cubic cobalt monogermanide, (001)-oriented surface, 7.0 Å slab / PBE / E_surf 1.27 J m-2
Ga3Al2As2Sb3 (Cm), neutral Sb-on-Al antisite defect (next to 4 Sb), 30 atoms per supercell / HSE03 / net spin magnetisation per cell 0.021 μ_B / maximum atom-resolved spin moment 0.005 μ_B
Cu, (001) film, about 11 Å thick, with Ni for the outermost Cu / LDA (remark: doubtful) / near-Fermi-level density of states (DOS, window half-width ≈ 0.2 eV) 1.137 states/eV per atom
WMnAs (P4/nmm), (100)-oriented surface, 5.7 Å slab / PBE (remark: doubtful) / work function Φ 4.67 eV
ordered Ge2.5Si0.5N4 (Pm), substitutional In on the Ge site (site 3 of 5), dopant: In, 10% / HSE06+D3(BJ) / calculated widest gap in the density of states around EF 2.294 eV / calculated ε(lowest unoccupied) − ε(highest occupied) 0.685 eV / net spin magnetisation per cell 1 μ_B / maximum atom-resolved spin moment 0.512 μ_B
YRe2SiC (Cmcm) / PBEsol / heat of formation -0.48 eV atom⁻¹
chalcopyrite AGS, (110)-oriented surface, 4.0 Å slab / LDA / calculated direct band gap 2.680 eV [experiment: bulk AgGaS2 (I-42d): band gap = 2.73 eV]
ordered Cd0.5Hg0.5Te (P-4m2) / AM05 (remark: doubtful) / polycrystalline shear modulus in the Voigt-Reuss-Hill approximation 10.35 GPa / Hill-averaged Young's modulus 28.50 GPa / Poisson's ratio (Hill) 0.377 / polycrystalline P-wave velocity 2.786 km/s / aggregate shear-wave velocity VS 1.237 km/s / Debye temperature (elastic) 127.2 K
CrPS4 (chromium phosphorus tetrasulfide) (C2/m), freestanding sheet, 1L / r2SCAN / net magnetic moment μ 0.50 Bohr magnetons per atom
Sb2SeTe2 (R3m), freestanding sheet, number of layers: 2 / PBE+D3(BJ) / orientationally averaged effective hole mass (harmonic average) 0.230 m0
GaAl3P3As (Pmm2), substitutional Hg on the Ga site, 1/4 substitution / PBEsol+D3(BJ) (remark: doubtful: it includes the strain energy of another functional's geometry) / ΔE_sub 1.78 eV
ilmenite-type LiNbO3 (R-3), (10-11) surface, 17.3 Å film / HSE06@PBE / VBM depth below vacuum 8.60 eV